First-principles data

An aluminum-on-germanium substitution (AlGe) in La<sub>2</sub>GeMoO<sub>8</sub> [I-4, tetragonal] (1 out of 5) was studied in r2SCAN+rVV10, where its theoretical largest eigenvalue gap in the neighborhood of the Fermi level equals 2.498 eV and its theoretical electronic gap between occupied and empty levels equals 0.136 eV.

Within MACE-MPA-0 (machine-learned potential), neutral interstitial niobium (Nb<sub>i</sub>) in BaNb<sub>5</sub>O<sub>8</sub> [P4/m, tetragonal] (28-atom supercell, referenced to the pure elements) is found to have a defect formation enthalpy ΔH<sub>f</sub> of 7.10 eV.

A neutral native Ta interstitial in HfTaS₂Te₂ [P3m1, #156] (24-atom supercell, elemental reference states) was studied in MACE-MPA-0 (machine-learned potential) (remark: doubtful: it includes the strain energy of another functional's geometry), where its defect formation enthalpy ΔH<sub>f</sub> equals 0.38 eV.

Within DFT (r2SCAN), WGa<sub>2</sub>SbO<sub>8</sub> [Cmmm, orthorhombic] is found to have a volumetric mass density of 7.319 g/cm^3.

Within hybrid DFT (HSE06), a lead-on-calcium substitution (PbCa) (12-fold site) in Ca<sub>2</sub>AsH [Cmcm, orthorhombic] (1 out of 16) is found to have a theoretical largest eigenvalue gap in the neighborhood of the Fermi level of 1.947 eV and a theoretical electronic gap between occupied and empty levels of 1.947 eV.

Within DFT (r2SCAN), YTiO3 [R3c] is found to have a N(E) within ~0.4 eV of E<sub>F</sub> of 0.286 states/eV per atom, an electron spin polarization in an energy window around E<sub>F</sub> of 97.77 %, a frequency of the highest optical mode at Γ in the computed cell of 539.2 cm-1, a maximum local spin moment of 0.707 μB and a mixing energy relative to Ti<sub>2</sub>O<sub>3</sub> and Y<sub>2</sub>O<sub>3</sub> in the R-3c structure of 17.38 meV atom⁻¹. Experiment gives YTiO3 (Pnma) an ordered moment of 0.753 μB (for Ti, 2 K, neutron powder diffraction).

Within DFT (r2SCAN), Au<sub>2</sub>Ag<sub>3</sub>In<sub>2</sub> [C2/m, monoclinic] is found to have a lattice constant a of 9.699 angstrom, a lattice parameter b of 4.046 angstrom, a unit cell dimension c of 6.734 angstrom, a volumetric mass density of 11.98 g/cm^3, a mean NN distance of 2.899 angstrom and an angle β between the conventional lattice vectors a and c of 96.56 deg.

Within DFT-PBEsol, Rh<sub>2</sub>Ni<sub>2</sub>AsP [P4mm, tetragonal] is found to have an average volume per atom of 12.3 A^3/atom.